When monoclinic Ni23O24Ru (C2/m) is calculated with r²SCAN+U, the ΔHf is -1.18 eV/atom.
When the (0001) surface of hexagonal Nb4S8Zn (P63/mmc) is calculated with the study of adsorption in HSE06+D4 (starting from r²SCAN's structures), the adsorption energy ΔE_H calculated with HSE06+D4 is -0.42 eV.
When monoclinic CdO14Pb3Ru4 (C2) is calculated with r2SCAN, the largest atom-resolved magnetic moment is 1.22 μ_B, the magnetic polarization J is 0.00 T, the unsigned degree of spin polarisation at EF is 0.00 % and the lowest energy among non-FM spin configurations, referenced to FM is -113 meV per magnetic atom.
When trigonal Al2Cd2F12LiNa (P321) is calculated with a hybrid's calculation of manganese's light (HSE06 ΔSCF on r²SCAN+U's structure, scaled to measurement), the emission energy Eem of Mn²⁺ is 2.29 eV.
We ran HSE06 (on a learned potential's structures, which DFT didn't relax again where its forces were small, with any size correction from that potential's own relaxations, and in HSE06's lattice) on Mg2Sc2Ti2O9 (P-3c1) (ion: Cu, by: interstitial, directions: 1) and found that its HSE06 diffusion barrier for interstitial copper along the most favourable path is 0.58 eV.
When orthorhombic B3Mo3Ni (Cmcm) is calculated with r2SCAN, the net spin moment is 0.00 Bohr magnetons per atom.
When RaSr2(O2)3 (C2/m) is calculated with r2SCAN, the net spin moment is 0.00 Bohr magnetons per atom.
We ran r2SCAN on EuUS2 (R-3m) and found that its ΔHf is -2.05 eV/atom.
When tetragonal Cu3O4Rb (P4/mmm) is calculated with r²SCAN+U+rVV10, the computed band gap Eg is 1.08 eV.
We ran HSEsol on Mg16Cd7Sb2Te23 (P1) and found that its volume per atom is 33.5 Å³ per atom.
We ran r²SCAN+rVV10 on trigonal B7Ir3N7Na2Pt3Te12Tl (P3) and found that its modulus of rigidity (G) is 24 GPa and its modulus of elasticity in tension is 63 GPa.
We ran HSE06 on Ruddlesden-Popper Sr2ZrO4 (I4/mmm) and found that its computed band gap Eg is 4.73 eV.
We ran r²SCAN+rVV10 on Rb5CuSb2 (R-3m) and found that its volume per atom is 39.0 Å³ per atom.
We ran r2SCAN on triclinic FGdGe17O47Si6 (P1) (remark: the magnetic order is undecided) and found that its largest atom-resolved magnetic moment is 6.77 μ_B, its magnetic polarization J is 0.08 T and its lowest energy among non-FM spin configurations, referenced to FM is 0.0 meV per magnetic atom.
When BaLaAlHfO6 (R3) is calculated with r2SCAN, the crystallographic density Dx is 7.57 g/cm^3, the energy relative to competing phases is 89 meV atom⁻¹ and the cohesion energy is 6.84 eV/atom.
We ran r2SCAN on Li17MnHfTa17O36 (Cm) and found that its bulk modulus is 177 GPa.
When rhombohedral Lu3O6Sc (R-3) is calculated with r2SCAN, the volume per atom is 13.4 Å³ per atom.
We ran HSE06, as a correction to r²SCAN+rVV10 on the (110) surface of cubic AgCl6Cs2Y (Fm-3m) (against: InP) (remark: about 1.4 eV less on a face of like energy) and found that its HSE06 ionization potential is 7.54 eV and its electron affinity (EA) from the HSE06 hybrid functional is 2.13 eV.
We ran r2SCAN on rhombohedral CaMnO2 (R-3m) and found that its largest atom-resolved magnetic moment is 4.25 μ_B, its magnetic polarization J is 0.00 T and its lowest energy among non-FM spin configurations, referenced to FM is -20 meV per magnetic atom.
We ran r²SCAN+U on tetragonal CuMnO6Te (P42nm) and found that its volume per atom is 10.4 Å³ per atom.
When an interstitial H atom (H_i) in triclinic Al4Cu4S7Te (P1) is calculated with the study of a defect (r²SCAN, against HSE06's band edges), the defect formation energy at mid-gap under the most favorable growth conditions is 1.04 eV.
We ran HSE06 on monoclinic Bi3GeMoO12V (P21/m) and found that its computed band gap Eg is 3.81 eV.
When monoclinic Fe3Se4 (C2/m) is calculated with r2SCAN, the ΔHf is -0.33 eV/atom. As measured, it has a formation enthalpy of -212.2 kJ/mol.
When the (010) surface of orthorhombic H4K2Zn (Pnma) is calculated with r2SCAN, the E_surf is 0.29 J/m^2.
When the (100) surface of cubic Mg3Sc (Pm-3m) is calculated with r2SCAN, the E_surf is 0.98 J/m^2.
When the (110) surface of tetragonal CaHfO3 (P42mc) is calculated with r2SCAN, the E_surf is 2.65 J/m^2.
We ran LDA on the (01-16) surface of trigonal Au5Bi2Sb4 (P-3m1) and found that its E_surf is 0.62 J/m^2.
We ran r2SCAN on the (10-10) surface of hexagonal Ca3Sc2Sn3 (P63/mcm) and found that its E_surf is 0.78 J/m^2.
When the (30-1) surface of triclinic HfPb6Sn2Te13Y2 (P-1) is calculated with r²SCAN+rVV10, the E_surf is 0.36 J/m^2.
We ran HSE06 on monoclinic Ag2Ga2S3Te (C2) and found that its computed lowest direct bandgap is 1.92 eV.
When LiSbO3 (Pnna) is calculated with r²SCAN+rVV10, the bulk modulus is 119 GPa.
When orthorhombic CuGeO3 (Pmma) is calculated with r2SCAN, the net spin moment is 0.00 Bohr magnetons per atom.